With DFT (PBEsol), we obtain for PbSi5N8 (R-3m) a mean electron mass of 0.29 electron masses. Calculations on cubic PtK2Br6 (at 2 GPa) with DFT (PBEsol) (remark: doubtful) yield a hole mass (harmonic mean over directions) of 0.905 m_e. Calculations on ordered Ta1.5Nb1.5Si2 (Amm2) (+0.8% biaxial strain in the (001) plane) with DFT (PBE) yield a volume of 16 Å³ per atom. Calculations on BiAgPI (R3m) with DFT (r2SCAN) (remark: without LO-TO splitting) yield a top optical phonon of 256 cm⁻¹. With PBE+D3(BJ), we obtain for ordered AlSe0.625S0.375 (Pm) (+1.6% biaxial strain in the (001) plane) a computed band gap of 1.1 eV. With optB88-vdW, we obtain for hexagonal La2O2S (-1.2% biaxial strain in the (11-20) plane) (remark: doubtful: the differences between the cells may be largely numerical noise or rounding; without LO-TO splitting) a top optical phonon of 412 cm⁻¹. With hybrid DFT (HSE06), we obtain for Sc2Ge2Te5 (P-3m1) a computed band gap of 1.0 eV. Calculations on GaFe2Lu (Pnma) with DFT (PBE) yield a lattice constant a of 7.125 Å, a lattice constant b of 6.889 Å and a lattice constant c of 5.361 Å. Calculations on HfVS4 (P-3m1) (-3.6% biaxial strain in the (0001) plane, other dimensions held) with rev-vdW-DF2 (remark: doubtful) yield a net moment of 0.1 μB per atom. Measurements on unstrained CrBr3 (R-3) find a saturation moment per atom of 0.75 μB (extrapolated to 0 K). With rev-vdW-DF2, we obtain for CrBr3 (R-3) (-1% biaxial strain in the (0001) plane) a net moment of 0.8 μB per atom. With DFT-LDA, we obtain for GeBi3SbS7 (P3m1) (-3% biaxial strain in the (0001) plane) (remark: doubtful: the gap is so narrow that the bands may be inverted) a mean electron mass of 0.16 electron masses. Calculations on GaScO3 (R32) with DFT (PBE) (remark: without LO-TO splitting) yield a top optical phonon of 625 cm⁻¹. With DFT-LDA, we obtain for AgCu5Cl6 (P3m1) a mean electron mass of 0.20 electron masses. Calculations on CaMnSSe (Cm) (+1.6% uniaxial strain along [100], other dimensions held) with DFT (PBE) yield a net moment of 0.0 μB per atom. When unstrained Fe0.5Ni0.5 (alloy, Fm-3m) is measured, the ordered moment is 2.54 μB (single crystal, for Fe, 300 K, disordered, neutron scattering). With DFT (PBE), we obtain for FeNi (R-3m) (+1% uniaxial strain along [11-20]) a density of states within about 0.2 eV of the Fermi level of 0.897 states/eV per atom, a mean Fermi velocity of 3.456 10⁵ m/s, a spin polarisation near the Fermi level of -48.01 % and a largest spin moment on one atom of 2.429 μB. With DFT (PBEsol), we obtain for SmCa (R-3m) a density of states within about 0.2 eV of the Fermi level of 5.015 states/eV per atom, a mean Fermi velocity of 0.765 10⁵ m/s, a spin polarisation near the Fermi level of 81.39 % and a largest spin moment on one atom of 5.893 μB. When WP2 (C2/m) at ambient pressure is measured, the volume is 14.60 Å³/atom (diffraction). Calculations on WP2 (C2/m) (at 1.5 GPa) with DFT (PBE) yield a volume of 15 Å³ per atom. With DFT (PBE), we obtain for FeCsS2 (Immm) (+3% biaxial strain in the (001) plane) a longest distance from Fe to its first shell of neighbours of 2.237 Å and a strain normal to the (001) plane of -2.220 %. Calculations on Sr2TiRuO6 (P4/mmm) with DFT (r2SCAN) yield a density of states within about 0.2 eV of the Fermi level of 0.128 states/eV per atom. With PET-OMat-S (machine-learned potential), we obtain for Ca2Cu (Pnma) (+3.6% uniaxial strain along [100]) a volume of 31 Å³ per atom. With DFT (PBEsol), we obtain for Cr2ZrHf2N5 (R3m) (+0.5% biaxial strain in the (0001) plane) a volume of 10 Å³ per atom. Calculations on ordered Ga0.2Al0.8As (Imm2) with DFT-LDA yield a lattice constant a of 3.991 Å, a lattice constant b of 19.94 Å, a lattice constant c of 5.634 Å, a density of 4.091 g/cm³, a mean distance to the nearest neighbour of 2.440 Å and a shortest distance from Al to its first shell of neighbours of 2.442 Å. Calculations on SnCsClI2 (Pmmm) (+0.5% biaxial strain in the (001) plane) with SevenNet-0 (machine-learned potential) yield a volume of 44 Å³ per atom. Calculations on ZrWGe (Ima2) with RPBE yield a density of states within about 0.2 eV of the Fermi level of 0.600 states/eV per atom. Calculations on W2Nb (Fmmm) with PET-MAD-S 1.6 (machine-learned potential) yield a volume of 17 Å³ per atom. Calculations on Ti2SrBaO6 (Fm-3m) (-0.8% uniaxial strain along [001]) with DFT (PBE) yield a volume of 13 Å³ per atom. Experiment gives unstrained Sn (I41/amd) a band gap of 0 eV (a metal, no gap). With vdW-DF-cx, we obtain for β-Sn (+1% biaxial strain in the (110) plane) a computed band gap of 0.0 eV. Calculations on CsCl-type AlRu with PW91 yield a density of states within about 0.2 eV of the Fermi level of 0.785 states/eV per atom and a mean Fermi velocity of 5.536 10⁵ m/s. With EDIP (force field), we obtain for BC8 Si (+3% biaxial strain in the (001) plane) a lowest optical phonon at the zone centre (negative if imaginary) of 62.19 cm⁻¹. Calculations on rutile TaO2 (+1% biaxial strain in the (001) plane) with PET-MAD-S 1.6 (machine-learned potential) yield an energy relative to the unstrained cell of 2.869 meV/atom and a mean in-plane stress, positive in tension of 3.982 GPa. With PET-MAD-S 1.6 (machine-learned potential), we obtain for Y4P2Te3 (P-43m) an energy of formation of -1.1 eV per atom. With PET-OMat-S (machine-learned potential), we obtain for ordered AlP0.5As0.5 (P3m1) a shear modulus (Hill average) of 43.17 GPa, a Young's modulus (Hill average) of 108.5 GPa, an elastic constant C11 of 139.1 GPa, an elastic constant C12 of 45.60 GPa, an elastic constant C13 of 36.76 GPa and an elastic constant C33 of 150.4 GPa.